DFT results

[r²SCAN+rVV10] KNb(BO₃)₂ (R3̄, rhombohedral): frequency of the lowest-lying optical mode = 122 1/cm, ω_max(Γ) with LO–TO splitting = 1435 1/cm, total hyperbolic bandwidth = 459 1/cm, lowest polar phonon frequency = 127 1/cm
[r²SCAN+rVV10] Bi₃SnIF (P3̄m1, trigonal): volume per atom = 32.6 Å^3/atom
[G0W0@r²SCAN] Sr₄PbSn (P2₁/m, monoclinic), start: r²SCAN: lowest direct QP gap from one-shot GW starting from r2SCAN = 0.71 eV, lowest direct bandgap relative to the fundamental bandgap (one-shot GW from r2SCAN) = 0.00 eV
[HSE06+D3] Na₉H₄F₅ (P2/m, monoclinic): volume per atom = 12.1 Å^3/atom
[r2SCAN] Re₃Ru (Imm2, orthorhombic): volume per atom = 14.4 Å^3/atom
[r2SCAN] ScZr₂Se₄ (Cmmm, orthorhombic): volume per atom = 22.6 Å^3/atom
[r2SCAN] Sn₃(PO₄)F₃ (R3, rhombohedral): r2SCAN electronic dielectric constant = 3.37
[HSE06, on the structure from r²SCAN] Sr(ClO₂)(IO₃) (Cm, monoclinic): ion-clamped dielectric constant from the HSE06 hybrid functional = 2.78
[r²SCAN+rVV10] Mg₄NF₅ (Cmmm, orthorhombic): calculated density = 3.17 g/cc, E_compound − E_competing phases = 60 meV/atom, E_coh per atom = 4.75 eV atom⁻¹
[Boltzmann equation in PET-MAD (on a structure that the potential relaxed and DFT didn't)] SrZrB₂O₆ (R3̄, rhombohedral), temperature: 300: mean free path above which phonons carry half of the heat at 300 K (Boltzmann transport, machine-learned potential) = 16.7 nm
[r2SCAN] Pb2MgWO6 (Pmn21), temperature: 300: κL along the highest-κ direction at 300 K (r2SCAN, BTE) = 1.64 W/(m·K), r2SCAN BTE phonon thermal conductivity κph in the direction of poorest heat conduction at 300 K = 1.10 W/(m·K), ratio of maximum to minimum directional lattice thermal conductivity at 300 K from the Boltzmann transport equation with the r2SCAN functional = 1.50, isotopically pure average lattice thermal conductivity at 300 K (r2SCAN, BTE) = 1.32 W/(m·K), mean relative phonon linewidth at 300 K (r2SCAN) = 6.5 %, proportion of the phonon thermal conductivity due to interband tunnelling at 300 K in r2SCAN = 36 %
[r²SCAN+rVV10] zinc telluride (ZnTe) (P6₄22, hexagonal): effective mass of electrons = 0.19 m_e [measured: ZnTe (F-43m): electron mass 0.12 m_e (weighted average over directions)]
[r2SCAN] InGaUO₆ (P312, trigonal): bulk modulus K = 196 GPa
[r2SCAN] V₂Re₂FeSi (Cmmm, orthorhombic): calculated density = 11.95 g/cc, E_compound − E_competing phases = 77 meV/atom, E_coh per atom = 5.96 eV atom⁻¹, N(EF) = 0.39 per eV per atom
[HSE06] Cs₂OsONI₅ (I4mm, tetragonal): calculated band gap Eg = 2.53 eV
[HSE06] cadmium orthogermanate (Cd₂GeO₄) (I4/mmm, tetragonal): heat of formation = -1.17 eV atom⁻¹
[HSE06] cubic Rb₂KInF₆: high-frequency dielectric constant = 1.95, lowest zone-center optical phonon frequency = -79 1/cm, ω_max(Γ) with LO–TO splitting = 515 1/cm
[r2SCAN] NaSn₂ (P6/mmm, hexagonal): r2SCAN logarithmically averaged phonon energy ħω_log = 7.5 meV, clean-limit London penetration depth (r2SCAN) = 48 nm, r2SCAN superconducting coherence length in the clean limit = 165 nm, r2SCAN superconducting gap anisotropy on the Fermi surface = 56 %, r2SCAN product λ⟨ω²⟩ of EPC constant and mean square phonon frequency = 81 meV²
[r2SCAN] LuAlCO (R3̄m, rhombohedral): total magnetic moment per atom = 0.00 μB per atom
[PBEsol] SrCuPF (P4/nmm, tetragonal): heat of formation = -1.82 eV atom⁻¹
[HSE06] BaAgSeF (P4/nmm, tetragonal): calculated band gap Eg = 2.33 eV
[PBEsol, from the optical spectrum] Pt₃C₂O₂ (P3̄1m, trigonal), wavelength: 1064, thickness: 10: intraband plasma frequency = 4.76 eV
[r²SCAN+rVV10] NaCl-type caesium hydride: volume per atom = 31.0 Å^3/atom [measured: volume 32.40 Å³/atom (diffraction)]
[PBEsol] LiCaFeAs₂ (P4/nmm, tetragonal): heat of formation = -0.71 eV atom⁻¹